Calculations on ordered Ga$_{1.5}$Al$_{0.5}$NSb (Pmm2) with PBEsol yield a volume of 18.4 Å³ per atom.
Calculations on KMn3NbO9 (Pmn21) with PBE+U yield a volume of 12.7 Å³ per atom.
Calculations on Th$_{2}$FeN$_{3}$ (Immm) with LDA yield a volume of 13.4 Å³ per atom.
With PBE, we obtain for TaRuN$_{2}$ (P3m1) a volume of 12.6 Å³ per atom.
With PBEsol, we obtain for ordered Mg$_{0.5}$Cd$_{0.25}$Zn$_{0.25}$S (P4mm) (at 4.5 GPa) a volume of 16.9 Å³ per atom.
With PBE, we obtain for Hf$_{6}$CoBi$_{2}$ (P$\bar{6}$2m) a volume of 21.6 Å³ per atom.
Calculations on LuRu$_{5}$ (P6/mmm) with PBE yield a volume of 16.7 Å³ per atom.
With PBE, we obtain for orthorhombic FeS$_{2}$ (-1% (001) biaxial strain) a volume of 13.3 Å³ per atom. When unstrained FeS2 (Pnnm) is measured, the volume is 13.61 Å³/atom (diffraction).
Calculations on PtSeTe (P3m1) (uniaxial [11$\bar{2}$0] strain of +1.2%) with PBEsol yield a volume of 21.9 Å³ per atom.
With PBEsol, we obtain for Li8VO6 (R-3) (+1.5% biaxial strain in the (0001) plane) a volume of 8.2 Å³ per atom.
With PBE+U, we obtain for FeZrVO$_{6}$ (C2/m) a volume of 15.6 Å³ per atom.
With LDA, we obtain for Fe$_{3}$NiB$_{2}$ (Fmm2) (-1% (001) biaxial strain) a volume of 8.2 Å³ per atom.
Calculations on NaYV2O6 (Pmn21) with PBE+U yield a volume of 11.1 Å³ per atom.
With MACE-MPA-0 (machine-learned potential), we obtain for ordered SrHf$_{0.5}$Ti$_{0.5}$O$_{3}$ (Pmm2) a volume of 13.4 Å³ per atom.
Calculations on Ga2O3 (Ia-3) with PBEsol yield a volume of 10.0 Å³ per atom. In experiments on Ga2O3 (C2/m), the volume is 10.44 Å³/atom (273 K, diffraction).
With SCAN, we obtain for PtGe (P-3m1) (remark: doubtful: it relaxed to a cell whose proportions differ from the given one's by over 8%) a volume of 20.5 Å³ per atom. As measured, PtGe (Pnma) has a volume of 16.08 Å³/atom (diffraction).
With PET-OMAD-S (machine-learned potential), we obtain for Ba2PbSnO6 (P4/mmm) (-1.5% biaxial strain in the (001) plane) a volume of 14.6 Å³ per atom.
Calculations on KBiO3 (R-3c) with SevenNet-l3i5 (machine-learned potential) yield a volume of 15.5 Å³ per atom.
Calculations on PbO (Cmce) with LDA yield a volume of 17.7 Å³ per atom. In the lab, PbO (P4/nmm) shows a volume of 19.65 Å³/atom (30 K, diffraction).
With MACE-MPA-0 (machine-learned potential), we obtain for GaAlPSb (Pmm2) a volume of 24.8 Å³ per atom.
Calculations on ordered Hg$_{0.5}$Zn$_{0.5}$Te (P3m1) with SevenNet-l3i5 (machine-learned potential) yield a volume of 33.2 Å³ per atom.
With PBEsol, we obtain for InGa (R-3m) a volume of 22.0 Å³ per atom.
Calculations on Co$_{5}$Cu (P$\bar{6}$2m) (uniaxial [1$\bar{1}$00] strain of +2.4%) with MEAM (force field) yield a volume of 11.4 Å³ per atom.
Calculations on Na$_{2}$AgSn (P6$_{3}$/mmc) (uniaxial [0001] strain of +0.75%) with PBE yield a volume of 26.8 Å³ per atom.
Calculations on ScAgO3 (P63cm) (at 4 GPa) with PBE yield a volume of 12.3 Å³ per atom.
Calculations on WMoCo$_{5}$Ir (Amm2) with PET-OMat-S (machine-learned potential) yield a volume of 12.1 Å³ per atom.
Calculations on V$_{3}$Mn$_{3}$O$_{8}$ (R$\bar{3}$m) with PBE+U yield a volume of 11.8 Å³ per atom.
With r²SCAN, we obtain for L12 PtNi$_{3}$ a volume of 11.9 Å³ per atom.
Calculations on HfZrSi$_{3}$ (Cc) (-2.4% (001) biaxial strain) with PBE yield a volume of 16.3 Å³ per atom.
With r²SCAN, we obtain for oP10-FeB$_{4}$ a volume of 7.1 Å³ per atom. Experimentally, it has a volume of 7.28 Å³/atom (diffraction).
With PBE+D3(BJ), we obtain for gray selenium (Se) (uniaxial [11$\bar{2}$0] strain of -0.8%) a volume of 24.3 Å³ per atom. Measurements on unstrained Se (P3121) find a volume of 26.10 Å³/atom (diffraction).
Calculations on Cs4SrCo3F12 (P1) with PBE+U yield a volume of 18.8 Å³ per atom.